Computed values

Crystal	Space group	Theory	Result	lab value
Zr2RhIn	P4/mmm	r²SCAN	unscreened Drude plasma energy 3.68 eV; smallest principal Drude plasma energy ħω_p 3.58 eV; position of the lowest plasmon resonance 12.63 eV; solar-weighted absorptance of an optically thick sample 44 %; visible light transmittance of a 10 nm film 25 %; width of the hyperbolic region 0.00 eV	-
tetragonal Sr₂CaAu₄Zn₃	P-4m2, no. 115	r²SCAN	unscreened Drude plasma energy 4.14 eV; smallest principal Drude plasma energy ħω_p 3.55 eV; position of the lowest plasmon resonance 8.78 eV; plasmonic figure of merit −ε′/ε″ at 633 nm 0.82; solar-weighted absorptance of an optically thick sample 29 %; visible light transmittance of a 10 nm film 35 %	-
hexagonal Hf₃AuC₂	P6₃/mmc, no. 194	r²SCAN	unscreened Drude plasma energy 3.93 eV; smallest principal Drude plasma energy ħω_p 3.27 eV; position of the lowest plasmon resonance 15.74 eV; plasmonic figure of merit −ε′/ε″ at 633 nm 0.04; solar-weighted absorptance of an optically thick sample 46 %; visible light transmittance of a 10 nm film 32 %	-
monoclinic Sr₃In₂Sn₄	C2/m, no. 12	r²SCAN	unscreened Drude plasma energy 1.64 eV; smallest principal Drude plasma energy ħω_p 0.84 eV; position of the lowest plasmon resonance 11.62 eV; solar-weighted absorptance of an optically thick sample 48 %; visible light transmittance of a 10 nm film 18 %; width of the hyperbolic region 0.00 eV	-
Pt2ZnAl	P4/mmm	r²SCAN	unscreened Drude plasma energy 7.45 eV; smallest principal Drude plasma energy ħω_p 6.29 eV; position of the lowest plasmon resonance 18.35 eV; plasmonic figure of merit −ε′/ε″ at 633 nm 0.51; solar-weighted absorptance of an optically thick sample 36 %; visible light transmittance of a 10 nm film 41 %	-
Nb2V3Ga	R-3m	r²SCAN	unscreened Drude plasma energy 3.83 eV; position of the lowest plasmon resonance 19.74 eV; plasmonic figure of merit −ε′/ε″ at 633 nm 0.13; solar-weighted absorptance of an optically thick sample 37 %; visible light transmittance of a 10 nm film 17 %; width of the hyperbolic region 0.00 eV	-
tetragonal SrMg₈Pd₄	I4/mmm, no. 139	r²SCAN	unscreened Drude plasma energy 5.16 eV; smallest principal Drude plasma energy ħω_p 4.04 eV; position of the lowest plasmon resonance 8.72 eV; plasmonic figure of merit −ε′/ε″ at 633 nm 1.3; solar-weighted absorptance of an optically thick sample 24 %; visible light transmittance of a 10 nm film 40 %	-
hexagonal Ni₃ZnSi₂	P6/mmm, no. 191	r²SCAN	unscreened Drude plasma energy 5.37 eV; smallest principal Drude plasma energy ħω_p 3.30 eV; position of the lowest plasmon resonance 3.44 eV; transparency window width above the plasmon energy 0.00 eV; plasmonic figure of merit −ε′/ε″ at 633 nm 0.46; solar-weighted absorptance of an optically thick sample 39 %	-
Sr2CuOsO6	I4/m	r2SCAN+U	unscreened Drude plasma energy 1.63 eV; smallest principal Drude plasma energy ħω_p 1.43 eV; position of the lowest plasmon resonance 0.79 eV; transparency window width above the plasmon energy 0.23 eV; solar-weighted absorptance of an optically thick sample 78 %; visible light transmittance of a 10 nm film 69 %	-
Ti4WAu3	P4/mmm	r²SCAN	unscreened Drude plasma energy 4.09 eV; smallest principal Drude plasma energy ħω_p 2.89 eV; position of the lowest plasmon resonance 12.80 eV; solar-weighted absorptance of an optically thick sample 42 %; visible light transmittance of a 10 nm film 24 %; width of the hyperbolic region 0.00 eV	-
rhombohedral V₂RhC	R-3m, no. 166	r²SCAN	unscreened Drude plasma energy 5.19 eV; smallest principal Drude plasma energy ħω_p 2.86 eV; position of the lowest plasmon resonance 11.57 eV; plasmonic figure of merit −ε′/ε″ at 633 nm 0.26; solar-weighted absorptance of an optically thick sample 34 %; visible light transmittance of a 10 nm film 16 %	-
orthorhombic IrIn₅	Pmma, no. 51	r²SCAN	unscreened Drude plasma energy 4.79 eV; smallest principal Drude plasma energy ħω_p 3.67 eV; position of the lowest plasmon resonance 12.40 eV; plasmonic figure of merit −ε′/ε″ at 633 nm 0.35; solar-weighted absorptance of an optically thick sample 33 %; visible light transmittance of a 10 nm film 14 %	-
rhombohedral MgPd₄Ga₃	R-3m, no. 166	r²SCAN	unscreened Drude plasma energy 6.52 eV; smallest principal Drude plasma energy ħω_p 4.86 eV; position of the lowest plasmon resonance 12.88 eV; plasmonic figure of merit −ε′/ε″ at 633 nm 1.8; solar-weighted absorptance of an optically thick sample 28 %; visible light transmittance of a 10 nm film 57 %	-
tetragonal ScRhZn₂	I4/mmm, no. 139	r²SCAN	unscreened Drude plasma energy 5.38 eV; smallest principal Drude plasma energy ħω_p 4.43 eV; position of the lowest plasmon resonance 14.17 eV; solar-weighted absorptance of an optically thick sample 47 %; visible light transmittance of a 10 nm film 19 %; width of the hyperbolic region 0.00 eV	-
cubic CaIrP	P2₁3, no. 198	r²SCAN	unscreened Drude plasma energy 2.67 eV; position of the lowest plasmon resonance 16.16 eV; solar-weighted absorptance of an optically thick sample 49 %; visible light transmittance of a 10 nm film 22 %; mean imaginary dielectric constant ε₂ due to interband transitions at wavelengths of 800 to 2500 nm 24	-
triclinic Pd₄Cu₅Si	P-1, no. 2	r²SCAN	unscreened Drude plasma energy 5.37 eV; smallest principal Drude plasma energy ħω_p 4.45 eV; plasmonic figure of merit −ε′/ε″ at 633 nm 0.55; solar-weighted absorptance of an optically thick sample 33 %; visible light transmittance of a 10 nm film 27 %; width of the hyperbolic region 0.00 eV	-
orthorhombic SrMg₄In	Pmma, no. 51	r²SCAN	unscreened Drude plasma energy 3.57 eV; smallest principal Drude plasma energy ħω_p 2.81 eV; position of the lowest plasmon resonance 10.20 eV; plasmonic figure of merit −ε′/ε″ at 633 nm 0.61; solar-weighted absorptance of an optically thick sample 31 %; visible light transmittance of a 10 nm film 16 %	-
Mg3Ag4Sn2	C2/m	r²SCAN	unscreened Drude plasma energy 5.03 eV; smallest principal Drude plasma energy ħω_p 4.68 eV; position of the lowest plasmon resonance 10.91 eV; plasmonic figure of merit −ε′/ε″ at 633 nm 0.26; solar-weighted absorptance of an optically thick sample 35 %; visible light transmittance of a 10 nm film 18 %	-
TiNbN2	P4/mmm	r²SCAN	unscreened Drude plasma energy 9.16 eV; position of the lowest plasmon resonance 3.32 eV; transparency window width above the plasmon energy 0.00 eV; plasmonic figure of merit −ε′/ε″ at 633 nm 4.9; solar-weighted absorptance of an optically thick sample 14 %; visible light transmittance of a 10 nm film 51 %	Ti0.5Nb0.5N (alloy, Fm-3m): plasma energy = 8.67 eV (film, ellipsometry)
tetragonal SrTaO₃	P4/mbm, no. 127	r²SCAN	unscreened Drude plasma energy 4.96 eV; position of the lowest plasmon resonance 2.28 eV; transparency window width above the plasmon energy 0.08 eV; plasmonic figure of merit −ε′/ε″ at 633 nm 4.1; solar-weighted absorptance of an optically thick sample 35 %; visible light transmittance of a 10 nm film 90 %	-
tetragonal HfTiSb	P4/nmm, no. 129	r²SCAN	unscreened Drude plasma energy 3.64 eV; smallest principal Drude plasma energy ħω_p 2.48 eV; position of the lowest plasmon resonance 17.60 eV; solar-weighted absorptance of an optically thick sample 46 %; visible light transmittance of a 10 nm film 25 %; width of the hyperbolic region 0.00 eV	-
orthorhombic WCrRhIr	Pmmm, no. 47	r²SCAN	unscreened Drude plasma energy 5.05 eV; smallest principal Drude plasma energy ħω_p 4.61 eV; solar-weighted absorptance of an optically thick sample 35 %; visible light transmittance of a 10 nm film 11 %; width of the hyperbolic region 0.00 eV; mean imaginary dielectric constant ε₂ due to interband transitions at wavelengths of 800 to 2500 nm 53	-
cubic Y₂Pd₆B	Fm-3m, no. 225	r²SCAN	unscreened Drude plasma energy 2.20 eV; position of the lowest plasmon resonance 10.79 eV; solar-weighted absorptance of an optically thick sample 46 %; visible light transmittance of a 10 nm film 26 %; mean imaginary dielectric constant ε₂ due to interband transitions at wavelengths of 800 to 2500 nm 36	-
tetragonal Pt₉InGa₂	P4/mmm, no. 123	r²SCAN	unscreened Drude plasma energy 3.93 eV; smallest principal Drude plasma energy ħω_p 3.22 eV; position of the lowest plasmon resonance 21.02 eV; solar-weighted absorptance of an optically thick sample 40 %; visible light transmittance of a 10 nm film 10 %; width of the hyperbolic region 0.00 eV	-